| Crystal | Symmetry | Case | Theory | Remark | Result | measured |
|---|---|---|---|---|---|---|
| Ni4TiPbO8 (nickel titanium lead oxide) | F-43m, No. 216 | - | DFT-PBEsol | not the ground state | net spin moment 0.6 μ_B/atom | - |
| CaMgHf2P4 (calcium magnesium hafnium phosphide) | P4/mmm, No. 123 | - | LAK | doubtful | electronic DOS in a window of about ±0.2 eV centered on the Fermi energy 0.180 states/eV per atom | - |
| W2Mo2S3Te5 | Pm, No. 6 | - | rev-vdW-DF2 | - | formation energy from the elements -0.4 eV atom⁻¹ | - |
| HfPtSiP | P4/nmm, No. 129 | - | optB88-vdW | doubtful: it includes the strain energy of another functional's geometry | formation energy from the elements -0.5 eV atom⁻¹ | - |
| CoAl3Cu2 intermetallic | P4mm, No. 99 | at 1.5 GPa | DFT-PBE | - | unit-cell edge length a 2.754 Å; c lattice constant 10.65 Å; ρ_calc 5.489 g cm⁻³; mean NN distance 2.529 Å; average distance from the Al site to its 12 nearest neighbors 2.777 Å | - |
| niobium disulphide | P42/mnm, No. 136 | - | DFT (LDA) | - | electronic DOS in a window of about ±0.2 eV centered on the Fermi energy 0.517 states/eV per atom | - |
| MgCu2SnTe4 (magnesium copper tin telluride) | I-4, No. 82 | uniaxial ε_[001] = -1.5%, ε⊥ = 0 | MACE-MPA-0+D3(BJ) (machine-learned potential) | - | strain energy per atom 1.232 meV atom⁻¹; uniaxial stress (tension positive) -0.910 GPa | - |
| rock-salt lead sulphide | - | - | DFT-PBE | - | calculated minimum direct band gap 0.287 eV | smallest direct gap = 0.41 eV (rocksalt, 300 K, direct) |
| SrNi3O4 | R-3c | - | DFT (r2SCAN) | - | maximum local spin moment 0.940 Bohr magnetons | - |
| MgSnCSe | R3m, No. 160 | - | rSCAN | - | cell volume per atom 22 Å3/atom | - |
| NaLuZr2O6 (sodium lutetium zirconium oxide) | Fm-3m, No. 225 | - | DFT-PBE | - | cell volume per atom 14 Å3/atom | - |
| SnSiGeO6 | P1, No. 1 | under biaxial strain of +2.4% in the (010) plane, other dimensions fixed | MACE-MPA-0 (machine-learned potential) | - | strain energy per atom 3.881 meV atom⁻¹; mean in-plane stress (negative in compression) 1.617 GPa | - |
| AlB2-type tantalum diboride | P6/mmm, No. 191 | -0.75% equibiaxial strain in (0001) | DFT-PBE | without LO-TO splitting | highest optical phonon frequency at Γ 825 cm-1 | - |
| BST 50/50 | Pmm2, No. 25 | - | DFT-PBEsol | - | calculated minimum direct band gap 2.163 eV | BaSrTi2O6 (alloy, Pm-3m): smallest direct gap = 3.96 eV (film, optical transmittance) |
| cadmium ferrite (CdFe2O4) | - | - | DFT-PBE | not the ground state | ρ_calc 5.587 g cm⁻³; mean NN distance 2.078 Å; unit-cell edge length a 8.815 Å; average distance from the Cd site to its 4 nearest neighbors 2.173 Å | density = 5.76 g/cm³ (spinel, X-ray density), a = 8.684 Å (spinel) |
| Sr2H2ClBr | P4mm, No. 99 | - | DFT-PBEsol | - | cell volume per atom 20 Å3/atom | - |